Measurements on Ba2LaRuO6 (P-1) at ambient pressure find an ordered moment of 1.96 μB (powder, for Ru, neutron diffraction). PBEsol gives Ba2LaRuO6 [P-1] (at 16 GPa) (remark: not the ground state) a maximum site-projected spin moment of 1.587 Bohr magnetons. EV93 gives BiCdCl6In [No. 149] a conduction-band effective mass of 1.20 m₀. v2-sregTM gives Cd3MgTe4 [No. 25] a computed bandgap energy of 1.42 eV. PBEsol predicts that Cu2GaTi [No. 216] has an incompressibility of 145 GPa.